{"formula": "Cs11La13N2Se3S20", "sg": "P1", "xc": "DD-r²SCANH with spin-orbit coupling", "calculated band gap [eV]": 2.69}
{"formula": "InI (indium(I) iodide)", "sg": "Cmcm, orthorhombic", "xc": "HSE", "calculated band gap [eV]": 1.41}
{"formula": "cubic dysprosia", "measured": "band gap 4.9 eV", "xc": "DD-r²SCANH", "remark": "4f levels left out", "calculated band gap [eV]": 6.62}
{"formula": "Na8HfO6", "sg": "R-3, rhombohedral", "xc": "HSE", "calculated band gap [eV]": 4.25}
{"formula": "KCr24S36", "sg": "P-3m1", "xc": "r²SCAN", "calculated band gap [eV]": 0.00}
{"formula": "KLaF4", "sg": "P-6", "xc": "HSE", "calculated band gap [eV]": 9.29}
{"formula": "SrO", "sg": "P21/c", "measured": "SrO (Fm-3m): band gap 5.8 eV", "xc": "HSE", "calculated band gap [eV]": 4.00}
{"formula": "Sr3SnO4(O2)", "sg": "P21/c, monoclinic", "xc": "HSE", "calculated band gap [eV]": 4.39}
{"formula": "Hf8Zr12O37S", "sg": "P1, triclinic", "xc": "r²SCANh", "calculated band gap [eV]": 1.82}
{"formula": "BaMoS4", "sg": "I41/a, tetragonal", "xc": "HSE", "calculated band gap [eV]": 1.68}
{"formula": "Na8La10N2S17", "sg": "Cm, monoclinic", "xc": "an optimally tuned hybrid with spin-orbit coupling", "calculated band gap [eV]": 2.13}
{"formula": "Pb8Tb18NiI18", "sg": "P-3m1, trigonal", "xc": "HSE", "remark": "4f levels left out", "calculated band gap [eV]": 0.00}
{"formula": "Ac4O5S", "sg": "P-3m1, trigonal", "xc": "HSE", "calculated band gap [eV]": 4.33}
{"formula": "MgTa2N4", "sg": "R-3", "xc": "HSE", "calculated band gap [eV]": 3.90}
{"formula": "K2Gd2Y2O3NI5", "sg": "C2/m, monoclinic", "xc": "HSEsol", "calculated band gap [eV]": 2.35}
{"formula": "Na2ThN2", "sg": "P-3m1, trigonal", "xc": "r²SCAN+rVV10", "calculated band gap [eV]": 2.29}
{"formula": "BaMg2N2", "sg": "P-3m1, trigonal", "xc": "HSE06 with spin-orbit coupling", "calculated band gap [eV]": 1.92}
{"formula": "Zn8SeS7", "sg": "Pm, monoclinic", "xc": "HSE", "calculated band gap [eV]": 3.10}
{"formula": "RbAgTe", "sg": "P-1", "xc": "HSE", "calculated band gap [eV]": 1.99}
{"formula": "GeO2", "sg": "C2/c", "measured": "GeO2 (rutile, P42/mnm): optical gap 5.35 eV (direct-allowed transition)", "xc": "HSE", "calculated band gap [eV]": 5.47}
{"formula": "Mg3Si4H4Br6", "sg": "P-3m1, trigonal", "xc": "HSE", "calculated band gap [eV]": 2.90}
{"formula": "α-zinc orthovanadate", "measured": "band gap 2.96 eV (powder, UV-vis absorption edge with integrating sphere)", "xc": "evGW0", "calculated band gap [eV]": 5.25}
{"formula": "CsRbAl2Te4", "sg": "C2/c, monoclinic", "xc": "HSE", "calculated band gap [eV]": 2.83}
{"formula": "Ca3CuGa2P3S", "sg": "R3m, rhombohedral", "xc": "an optimally tuned hybrid with spin-orbit coupling", "calculated band gap [eV]": 0.78}